A two-dimensional crystal of BiI3 was studied in PBE, where its calculated bandgap equals 2.57 eV. In2Ga2Sb3P (R3m) (-1% biaxial strain in the (0001) plane) was studied in PBEsol+D3(BJ), where its calculated bandgap equals 0.00 eV. Within revTPSS, Co3Cu5 (P2/m) is found to have a calculated bandgap of 0.00 eV. Within PBE+D3, MgZnO2 (R3m) (+2% biaxial strain in the (10-10) plane, other dimensions held) is found to have a calculated bandgap of 1.55 eV. As measured, MgZnO2 (alloy, P63mc) has a band gap of 4.5 eV (film).